Calculated properties

When N (No. 2) is calculated with DSH, the theoretical band gap is 14.8 eV. As measured, N2 (Pa-3) has an optical gap of 8.5 eV (film, 6 K, VUV absorption).
When PbCdSnS3 (No. 156) (under biaxial strain of +1.5% in the (0001) plane) is calculated with MS2, the theoretical band gap is 0.5 eV.
When TiCr2 (Fd-3m) (+1.5% biaxial strain in the (001) plane) is calculated with OFR2, the theoretical band gap is 0.0 eV.
We ran HISS on InGa2SbAs2 (No. 8) and found that its theoretical band gap is 0.9 eV.
We ran HSEsol on Ti2TaRh3 (P4/mmm) and found that its theoretical band gap is 0.0 eV.
When SiGe (No. 44) (under biaxial strain of -0.8% in the (001) plane) is calculated with DFT-HSE06, the theoretical band gap is 0.5 eV. In the lab, Si0.5Ge0.5 (alloy, amorphous) shows an optical gap of 1.45 eV (film, hydrogenated a-Si,Ge:H, about 50 at.% Ge, glow discharge, Tauc plot).
We ran HSEsol+SOC on SrHOBr (No. 186) and found that its theoretical band gap is 5.5 eV.
When Mg2CdZn3Se6 (No. 156) (lattice parameters set to Mg2CdZn3S6 values) is calculated with r2SCAN+D4, the theoretical band gap is 2.3 eV.